Simulation summary

Q: What does DFT-HSE06 give for Cu3TaTeSe3 in R3m?
A: The theoretical band-gap energy is 2.18 eV.

Task: estimate the DFT-r2SCAN result for FeNiPtGe in Pmmm.
Answer: net magnetization 0.00 μB/atom

Task: estimate the r2SCAN+rVV10 result for PbFCl-type PbIF.
Answer: ε(0) 42.2

Q: What does DFT-r2SCAN give for LiSbO3 in Pnna?
A: The ε(0) is 12.1.

Task: estimate the DFT-r2SCAN result for LiLa2HO3 in Immm.
Answer: density ρ 6.38 g/cm^3, E_compound − E_competing phases -17 meV per atom and cohesive energy 5.69 eV atom⁻¹
As measured, it has a density of 6.4 g/cm³ (orthorhombic, approximate value).

Q: What does r2SCAN+rVV10 give for Tl5Se2Br in I4/mcm?
A: The formation energy from the elements is -0.57 eV atom⁻¹.
In the lab, it shows a formation enthalpy of -384.3 kJ/mol, or -0.4979 eV/atom (298 K, EMF).

Task: estimate the DFT-r2SCAN result for Na3MoO4Cl in P-43m.
Answer: volume 17.6 A^3/atom
Measurements on Na3MoO4Cl (P4/nmm) find a volume of 16.66 Å³/atom (296 K, diffraction).

Task: estimate the DFT-r2SCAN result for Pb5PtS4 in R-3m (no spin).
Answer: volume 25.8 A^3/atom

Q: What does DFT-r2SCAN give for TaTc3 in Fm-3m?
A: The formation energy from the elements is -0.08 eV atom⁻¹.

Q: What does DFT-r2SCAN give for wurtzite LiI?
A: The maximum electromechanical coupling coefficient k_t² is 2.6 %, the largest d33 over all crystal orientations is 12.4 pC/N, the maximum longitudinal piezoelectric constant e33 is 0.17 C m⁻², the maximum effective transverse piezoelectric coefficient e31,f is 0.17 C m⁻², the piezoelectric voltage coefficient g33 along the direction of its maximum is 255.2 mV m/N and the highest thin-film figure of merit for energy harvesting (e31,f²/ε) is 0.6 GPa.

Q: What does DFT-HSE06 give for UOI4 in I4/m?
A: The theoretical lowest direct bandgap is 1.54 eV.

Q: What does DFT-r2SCAN give for RhPb2 in Fm-3m?
A: The volume is 24.1 A^3/atom.
Experiment gives RhPb2 (I4/mcm) a volume of 21.64 Å³/atom (diffraction).